Computed values

rhombohedral ordered Mg0.5Zn0.5SnO3 [R3] | GGA-PBEsol | K0: 156 GPa
MnCoPI [P3m1] | PET-OMat-S (machine-learned potential) | K0: 37 GPa
rhombohedral Sb2SSeTe [R3m] | PBE+D3(BJ) | K0: 42 GPa
Ta5C2N3 [R-3m] | PET-OMat-S (machine-learned potential) | K0: 308 GPa
cubic CoGe [Pm-3m], on the lattice of CoFe | GGA-PBEsol | K0: 259 GPa
Zn2TiSnO6 [C2/m] | rigid-ion Morse (force field) | K0: 148 GPa
galena (PbS) [Fm-3m] | LDA | K0: 66 GPa; vs experiment: bulk modulus 59.3 GPa (galena, single crystal, 298 K, from single-crystal elastic constants)
MoPtSi [F-43m] | LDA | K0: 215 GPa
tetragonal Li4PH [I41/a] | GGA-PBEsol | K0: 31 GPa
tetragonal InGa2AsSb2 [I-4m2], on the lattice of InGa2PSb2 | GGA-PBEsol | K0: 62 GPa
MoCoSi [P-62m] | MACE-MPA-0 (machine-learned potential) | K0: 262 GPa
Cd4S2SeTe [P3m1] | PET-OMat-S (machine-learned potential) | K0: 45 GPa
trigonal NbMoCN [P3m1] | PET-MAD-S 1.6 (machine-learned potential) | K0: 308 GPa
tetragonal NiAl5 [P4/mmm] | EAM (force field) | K0: 81 GPa
In3Ga3P5As [P3m1] | PET-MAD-S 1.6 (machine-learned potential) | K0: 69 GPa
hexagonal ordered InGa0.5Al0.5O3 [P-6m2] | GGA-PBE | K0: 175 GPa
tetragonal Cd2MgSSe2 [I-4m2] | GGA-PBE | K0: 47 GPa
LaCaAlTiO6 [F-43m] | GGA-PBEsol | K0: 198 GPa
monoclinic ordered Hf0.5Zr0.5I2Cl2 [P2] | PBE+D3(BJ) | K0: 10 GPa
orthorhombic InAl2SbAs2 [Imm2] | PET-OMat-S (machine-learned potential) | K0: 54 GPa
hexagonal Li3Sb [P63/mmc] | GGA-PBEsol | K0: 30 GPa
rhombohedral ordered In0.2Al0.8As0.2Sb0.8 [R3m] | MACE-MPA-0 (machine-learned potential) | K0: 50 GPa
hexagonal TiNbAlC [P-6m2], P-6m2 order with 0% unlike pairs | PET-MAD-S 1.6 (machine-learned potential) | K0: 155 GPa; vs experiment: TiNbAlC (alloy, P63/mmc): bulk modulus 183 GPa (synchrotron XRD in diamond anvil cell)
tetragonal In3P2As [I-4m2] | GGA-PBEsol | K0: 63 GPa